Crystal & Space group & System & experimental value & Theory & Remark & Result \\
\hline
SnCuO2 & #99 & 2D form, thickness 1 layer & - & PBE+D3(BJ) & - & WF 5.06 eV \\
YCl3 (yttrium chloride) & #12 & 2D form, 2 ML & - & PBE+D3(BJ) & doubtful & me* 1.37 mₑ \\
SnSiS2Se2 & #1 & - & - & DFT (PBEsol) & - & E_mix (ref. SiSSe and SnSSe, both P1) -16.87 meV atom⁻¹ \\
TaVO5 & #31 & - & TaVO5 (Pnma): volume 16.19 Å³/atom (diffraction) & CHGNet 0.3.0 (machine-learned potential) & - & average volume per atom 13.4 A^3/atom \\